Q: What does PBEsol+U give for CdZnW₂O₈ in P2, No. 3?
A: The effective mass of electrons is 1.88 m0.

Task: estimate the r2SCAN result for HfZrTi₂O₈ in Cmm2, No. 35.
Answer: minimum optical phonon frequency ω_min at the Γ point (imaginary modes negative) 19.13 cm^-1

Task: estimate the PET-OMat-S (machine-learned potential) result for Cu₃PS₂Se₂ in C2, No. 5 (shear strain of +6.75% between the [100] and [010] directions).
Answer: E_strain 11.71 meV per atom and shear stress 2.856 GPa

Q: What does LAK give for CuAl₃ in P4/mmm, No. 123?
A: The formation enthalpy is -0.08 eV atom⁻¹.

Q: What does LDA give for an atomically thin sheet of NiPS₃ (nickel thiophosphate) (remark: doubtful)?
A: The work function is 5.20 eV.

Experimentally, unstrained NaS (R-3m) has a volume of 26.23 Å³/atom (diffraction).
Task: estimate the PBEsol result for alpha-NaS in P-62m (+3% uniaxial strain along [11-20]).
Answer: V/N 22.2 Å^3/atom

Task: estimate the PBE result for Sc₅Mn₂B₇ in Cmmm, No. 65.
Answer: V/N 13.0 Å^3/atom

Task: estimate the PET-OMat-S (machine-learned potential) result for TaW in Cmmm.
Answer: polycrystalline shear modulus in the Voigt-Reuss-Hill approximation 71.02 GPa, E_Hill 193.7 GPa, Poisson's ratio (Hill) 0.363, longitudinal sound velocity v_l (polycrystalline) 4.320 km/s, speed of sound (shear waves, polycrystal) 2.001 km/s and θ_D from elastic constants 260.6 K

Experiment gives unstrained MgF2 (P42/mnm) a band gap of 12.4 eV (reflectance).
Task: estimate the PBEsol+D3 result for rutile magnesium fluoride in P4₂/mnm, No. 136 (+0.8% [110] uniaxial strain).
Answer: theoretical electronic band gap 6.93 eV

Task: estimate the PBE result for Hf₃SnO₈ in Amm2, No. 38.
Answer: V/N 11.4 Å^3/atom

Q: What does PET-MAD-S 1.6+D3(BJ) (machine-learned potential) give for 1T-HfSe2 in P-3m1 (+0.75% shear strain between [11-20] and [0001]) (remark: without LO-TO splitting)?
A: The highest optical phonon frequency at Γ is 229 cm^-1.

Task: estimate the PBEsol result for CdVBiO₆ in P1̄, No. 2.
Answer: effective mass of electrons 0.95 m0

Task: estimate the PBEsol result for Rb₂PdBr₄ (rubidium tetrabromopalladate) in P4/mmm, No. 123.
Answer: formation enthalpy -1.30 eV atom⁻¹

Q: What does PBEsol give for AlTaO4 in Pbcn (-2% uniaxial strain along [010])?
A: The effective mass of electrons is 1.10 m0.

Task: estimate the r2SCAN+D3(BJ) result for Ga₂S₂Te in I4₁md, No. 109 (+1.2% (001) biaxial strain).
Answer: E_strain 1.410 meV per atom and average of the two in-plane principal stresses (tension taken as positive) 0.863 GPa

Q: What does PBE give for an atomically thin sheet of BiSb₃S₃Te₃ (under an in-plane biaxial strain of +1.5%)?
A: The mean nearest-neighbor separation is 2.836 Å, the thickness t measured between outermost atomic centres is 7.059 Å, the shortest Bi–X distance (X in the first shell) is 2.870 Å and the largest Bi–ligand distance in the first coordination shell is 3.138 Å.

Task: estimate the MACE-MPA-0 (machine-learned potential) result for TiVC in R3m (remark: without LO-TO splitting).
Answer: highest optical phonon frequency at Γ 566 cm^-1

Experimentally, Ni (Fm-3m) has a density of 8.8 g/cm³ (fcc, 293 K) and a = 3.52 Å.
Task: estimate the PBE result for Ni in Fm-3m.
Answer: ρ 8.959 g/cc, mean nearest-neighbor separation 2.487 Å, unit-cell edge length a 3.517 Å and mean distance d_avg of the 12 nearest atoms from the Ni site 2.487 Å

As measured, NbO2 (I41/a) has a volume of 11.72 Å³/atom (diffraction).
Q: What does r2SCAN give for rutile NbO2 in P42/mnm?
A: The V/N is 11.8 Å^3/atom.

Task: estimate the PBE result for ZrSi₄C₅ in I4̄, No. 82.
Answer: V/N 11.5 Å^3/atom

Task: estimate the r2SCAN+rVV10 result for GaB5N3P3 in Amm2.
Answer: DOS within ~0.4 eV of E_F 0.013 states/eV per atom

Q: What does revPBE give for TlGaF₄ in I4̄m2, No. 119?
A: The formation enthalpy is -2.21 eV atom⁻¹.

Q: What does PBEsol give for PbCdTe2 in Cm?
A: The effective mass of electrons is 0.81 m0.

Task: estimate the PBEsol result for pyrite-type iridium dioxide (+2% (111) biaxial strain).
Answer: minimum optical phonon frequency ω_min at the Γ point (imaginary modes negative) 181.9 cm^-1

Task: estimate the PBE result for VHfTaC₃ in P3̄m1, No. 164 (P3̄m1 configuration, 17% heteroatomic pairs).
Answer: DOS within ~0.4 eV of E_F 0.366 states/eV per atom and energy measured from that of the P3̄m1 ordering with an unlike-pair fraction of 33% 13.63 meV per atom

Task: estimate the PET-OMat-S (machine-learned potential) result for α-quartz germania in P3₂21, No. 154 (+2.4% (0001) biaxial strain).
Answer: E_strain 3.421 meV per atom and average of the two in-plane principal stresses (tension taken as positive) 1.555 GPa

Q: What does PBE give for Zr₅C₂N₃ in C2/m, No. 12?
A: The unit-cell edge length a is 10.88 Å, the unit-cell edge length b is 3.283 Å, the lattice parameter c is 8.044 Å, the ρ is 6.924 g/cc, the mean nearest-neighbor separation is 2.300 Å and the β angle of the conventional unit cell is 119.3 deg.

Task: estimate the r2SCAN result for Zr₂CSi in Pmc2₁, No. 26 (in the Ti₂CSi lattice).
Answer: mean nearest-neighbor separation 2.199 Å and average Zr-site bond length (first coordination sphere) 2.565 Å

Task: estimate the PBE+D3(BJ) result for quartz-type gallium orthophosphate.
Answer: effective mass of electrons 0.52 m0

Q: What does PBEsol give for IrPd₂Au₃ in C2/m, No. 12 (-0.8% (100) biaxial strain)?
A: The V/N is 15.7 Å^3/atom.

Q: What does PET-OMAD-S (machine-learned potential) give for Mg₁₄SiBi in Amm2, No. 38 (-0.75% (001) biaxial strain)?
A: The E_strain is 0.557 meV per atom and the average of the two in-plane principal stresses (tension taken as positive) is -0.531 GPa.

Task: estimate the PBEsol result for GeSiN₂O in Cm, No. 8 (-0.5% (001) biaxial strain).
Answer: effective mass of electrons 0.45 m0